DFT results

La2AlGa (space group Amm2) was studied in DFT (PBEsol), where its near-Fermi-level density of states (DOS, window half-width ≈ 0.2 eV) equals 1.008 states/eV per atom and its mean Fermi speed equals 2.281 10⁵ m/s.
LuSbSe (space group I4/mmm) was studied in optB88-vdW, where its enthalpy of formation equals -1.16 eV atom⁻¹.
Within DFT-LDA, B3 magnesia is found to have an arithmetic mean of the Voigt and Reuss shear moduli of 47.46 GPa, an isotropic Young's modulus in the Voigt–Reuss–Hill (VRH) scheme of 127.1 GPa, a second-order elastic constant C<sub>11</sub> of 158.2 GPa, a second-order elastic constant C<sub>12</sub> of 118.8 GPa and a second-order elastic constant C<sub>44</sub> of 84.18 GPa. Experiment gives MgO (Fm-3m) a Young's modulus of 303.4 GPa (ceramic). Experiment gives MgO (periclase, Fm-3m) a shear modulus of 131 GPa (298 K, VRH aggregate from single-crystal moduli).
Within DFT (r2SCAN), CaRh<sub>3</sub>InGe (space group P-6m2) (remark: doubtful) is found to have a near-Fermi-level density of states (DOS, window half-width ≈ 0.2 eV) of 0.630 states/eV per atom.
Within MS-PBEl, MgCd<sub>2</sub>HgS<sub>4</sub> (space group Pm) (ε_[001] = -1.2%, uniaxial) is found to have an atomic volume of 25.3 Å3/atom.
Within GAM, 2H delafossite silver aluminum oxide ((11-20) plane strained biaxially by +0.75%) is found to have an atomic volume of 11.8 Å3/atom. Experimentally, unstrained AgAlO2 (P63/mmc) has a volume of 11.09 Å³/atom (diffraction).
Ba<sub>2</sub>Sr<sub>2</sub>Ca<sub>4</sub>Si<sub>3</sub>Ge (space group I4mm) was studied in PET-OMAD-S (machine-learned potential), where its enthalpy of formation equals -0.48 eV atom⁻¹.
Within HISS, Ga2AlSb3 (space group F222) is found to have a calculated band gap of 0.00 eV.